Calculated properties

[PET-OMat-S (machine-learned potential)] Cr1 N6 Nb2 Ta2 W1 [P-6]: B_0 = 276 GPa
[GGA-PBE] As1 W1 [I41md]: second-order elastic constant C13 = 156.7 GPa, second-order elastic constant C33 = 245.6 GPa, second-order elastic constant C44 = 75.16 GPa
[AM05] N3 Nb1 Ta2 [P-62m], -1% biaxial strain in the (0001) plane: DOS near E_F (about ±0.4 eV) = 0.075 states/eV per atom
[r²SCAN] Ir1 O6 W1 [P4/mmm], +1.2% uniaxial strain along [001]: strain averaged over the two transverse directions = -0.096 %
[HSEsol] jadeite (NaAlSi2O6) [C2/c]: computed band gap = 7.11 eV
[GGA-PBE] Ge3 Ni3 Ru1 Si1 [Pm], +1.2% biaxial strain in the (001) plane: DOS near E_F (about ±0.2 eV) = 0.322 states/eV per atom, E(ε) − E(0) = 2.952 meV/atom, average in-plane stress (σ_xx + σ_yy)/2 (tensile > 0) = 2.867 GPa
[PBE+D4] orthorhombic tridymite (SiO2) [C2221], +1.5% uniaxial strain along [010]: computed E_g (direct) = 6.312 eV [observed: unstrained SiO2 (P42/mnm): optical gap = 8.75 eV (single crystal, 290 K, optical absorption threshold)]
[r²SCAN] Br5 Cs1 F1 Pd1 Rb1 [Imm2] (remark: doubtful): hole effective mass m_h* harmonically averaged over directions = 1.152 m_e
[GGA-PBEsol] Li2TaAsO6 [R-3]: computed band gap = 2.77 eV
[GGA-PBEsol] Ni6Si2Ge [P-6]: average volume per atom = 11.0 Å³ per atom
[r²SCAN] Ge1 O8 Si2 Sn1 [Pmmm]: CBM effective mass = 0.32 m_e
[GGA-PBEsol] In1 N5 Sc4 [C2/m], +1% uniaxial strain along [100]: average volume per atom = 11.5 Å³ per atom
[r²SCAN+rVV10] PbZnSiSe4 [I-4]: computed E_g (direct) = 1.672 eV
[GGA-PBEsol] beta-MoGe2 [I4/mmm], -1% biaxial strain in the (001) plane: lowest optical phonon frequency at Γ (imaginary shown as negative) = 200.8 1/cm
[rSCAN] Hf1 Lu1 [P-6m2]: average volume per atom = 25.0 Å³ per atom
[GGA-PBE] Au5 Co3 [P4mm]: ΔE_f = 0.13 eV per atom
[CHGNet 0.3.0 (machine-learned potential)] Al1 As6 Ga5 [Cm]: average volume per atom = 23.8 Å³ per atom
[GGA-PBE] Co3 Ir1 Ru2 Ta2 [C2/m]: DOS near E_F (about ±0.2 eV) = 0.958 states/eV per atom
[GGA-PBEsol] Al3 In2 N5 [R3m], +2% biaxial strain in the (0001) plane: strain perpendicular to the (0001) plane = -0.957 %
[r²SCAN+rVV10] Al1 As1 Ga1 N1 [P1]: DOS near E_F (about ±0.4 eV) = 0.104 states/eV per atom
[GGA-PBE] Hf1 S2, isolated sheet (remark: without LO-TO splitting): top zone-centre optical mode = 316 1/cm
[PET-OMat-S (machine-learned potential)] NiAs-type PtBi [P63/mmc]: lowest optical phonon frequency at Γ (imaginary shown as negative) = 62.79 1/cm
[MACE-MPA-0+D3(BJ) (machine-learned potential)] Cl2 Ge1 La2 [R-3m]: B_0 = 30 GPa
[GGA-PBEsol] PdTaNbS6, sheet, +1% biaxial strain in its plane: electron work function = 5.60 eV
[GGA-PBE] Hg1 Na2 O2 [I4/mmm], +2.4% biaxial strain in the (001) plane, other dimensions held (remark: without LO-TO splitting): top zone-centre optical mode = 595 1/cm
[LDA] As1 Cl1 Ti1 [P3m1]: lowest optical phonon frequency at Γ (imaginary shown as negative) = 153.8 1/cm
[WC] Ge1 S1, isolated sheet, on the lattice of GeSe: conduction band minimum below the vacuum level = 3.61 eV
[r²SCAN+D3(BJ)] Ba1 In4 Si3 [P4/mmm]: DOS near E_F (about ±0.2 eV) = 0.421 states/eV per atom
[GGA-PBEsol] Al4 As1 P2 Sb1 [Pmm2], +2% uniaxial strain along [010]: average volume per atom = 23.3 Å³ per atom
[GGA-PBEsol] Cd3PAs [Pmm2]: ΔE_f = 0.04 eV per atom
[GGA-PBEsol] Mg2Al5 [I4/mmm]: average volume per atom = 17.7 Å³ per atom
[GGA-PBE] ScTlS2 [P63/mmc], +2.4% biaxial strain in the (10-10) plane, other dimensions held (remark: doubtful): CBM effective mass = 1.43 m_e